1. In3AlGaP5 [C2221]: PBEsol (remark: doubtful: it relaxed to a cell whose proportions differ from the given one's by over 8%) hole effective mass (harmonic mean over directions) 0.198 mₑ, energy relative to the composition-weighted average of In3Ga2P5 and In3Al2P5 in their I-4m2 forms 1.145 meV/atom
2. CuGePS [R3m], (11-20) surface, 3.7 Å film: HSE06 calculated smallest valence-to-conduction band gap at the same k-point 2.117 eV
3. ordered Mg0.125Cd0.25Zn0.625O [No. 6], point defect V_Zn× (site 3 of 5), 32-atom supercell: AK13 (remark: doubtful: the moment doesn't fit the electron count, so bands are partly filled on this k-mesh) net spin magnetization integrated over the cell 1.606 μB, largest atomic spin magnetic moment 0.467 μB
4. Ti2MoAu [Fm-3m], (110) surface, 8.9 Å film: PBEsol density of states within about 0.2 eV of the Fermi energy 0.923 states/eV per atom
5. Zr4GaSb [P4/mcc], neutral H interstitial, 24-atom cell, from the pure elements: PET-MAD-S 1.6 (machine-learned potential) formation energy -0.77 eV
6. ZrIn2Cl6 [No. 12]: HSE06 calculated smallest valence-to-conduction band gap at the same k-point 3.699 eV
7. OsCsNO3 (010) surface [No. 62], d_slab = 10.9 Å: r2SCAN+D3(BJ)-ATM surface energy γ 0.21 J/m^2
8. In3Pt2 [No. 164], point defect Hg_In (11-fold site), 1 of 18 replaced: MS-PBEl (remark: doubtful: it includes the strain energy of another functional's geometry) substitution energy E_sub 0.73 eV
9. AlOs [No. 221]: LDA enthalpy of formation -0.39 eV per atom [lab value: formation enthalpy = -77 kJ/mol, or -0.399 eV/atom (powder, direct synthesis calorimetry)]
10. ordered InP0.5As0.5 [No. 8], point defect V_In× (site 2 of 8), 32-atom supercell, referenced to the pure elements: r²SCAN formation energy 4.59 eV
11. YAP (yttrium orthoaluminate), (001) surface plane, d_slab = 10.3 Å: HSE06 surface energy γ 1.67 J/m^2
12. B2 iron monosilicide, point defect Os_Fe, doped with 6.25% osmium: rMS-RPBEl density of states within about 0.4 eV of the Fermi energy 0.324 states/eV per atom
13. Sc6C2Bi3 [I4/mmm], (101) surface, 4.3 Å film: HSE06 work function φ 2.80 eV
14. K2BaSnI6 [R3], Ca substituting for K (site 1 of 2), 1 in 6: PBEsol net spin magnetization integrated over the cell 1 μB, largest atomic spin magnetic moment 0.349 μB
15. Cu4Ag [No. 139], point defect Ni_Cu (next to 12 Cu), 1 of 20 replaced: PBEsol density of states within about 0.4 eV of the Fermi energy 0.319 states/eV per atom
16. vysotskite (PdS) [P42/m], Ca substituting for Pd (site 3 of 3), 1 in 16: LDA (remark: doubtful: it includes the strain energy of another functional's geometry) substitution energy E_sub -2.34 eV
17. Ti4CoGe3 [I4/mcm], (101) surface, 6.6 Å film: PBEsol calculated band gap E_g 0.00 eV
18. Ca2SiO4 (dicalcium silicate) [No. 15], (001) surface plane, d_slab = 11.9 Å: PBEsol EA 2.49 eV
19. delta-chromium, point defect Lu_Cr (14-fold site), doped with 6.25% lutetium: PBEsol density of states within about 0.4 eV of the Fermi energy 0.936 states/eV per atom
20. Rb2Mn3O4 [P-1], Al substituting for Mn (site 2 of 2), 1 in 12: PBEsol+U (remark: not the ground state; doubtful: the moment doesn't fit the electron count, so bands are partly filled on this k-mesh) calculated largest energy gap near the Fermi level 0.260 eV, calculated HOMO-LUMO gap 0.000 eV
21. B2 cobalt aluminide [No. 221], point defect Zn_Co, 1 of 16 replaced: LAK density of states within about 0.4 eV of the Fermi energy 0.406 states/eV per atom
22. Sn4AgMg5 (110) surface [No. 123], d_slab = 7.0 Å: PET-OMAD-S (machine-learned potential) surface energy γ 0.61 J/m^2
23. ordered Hf0.5Zr0.5S0.25Se1.75 [No. 156]: r2SCAN+rVV10 calculated largest energy gap near the Fermi level 0.666 eV, calculated HOMO-LUMO gap 0.666 eV
24. Sc4As3Te [No. 65], point defect P_Te, 1 of 4 replaced: rev-vdW-DF2 density of states within about 0.4 eV of the Fermi energy 0.261 states/eV per atom